DFT results

Q: What does PBEsol give for a (0 1 0)-oriented In3Al2GaN6 surface (Cm) (5.0-Å-thick slab)?
A: The computed smallest direct gap is 0.629 eV.

Q: What does PBE+D3(BJ) give for the (010) surface of AgCuS (Cmcm) (13.7 Å film)?
A: The computed smallest direct gap is 0.849 eV.
In the lab, bulk AgCuS (room-temperature orthorhombic (beta), Cmc21) shows a band gap of 0.9 eV (optical diffuse reflectance).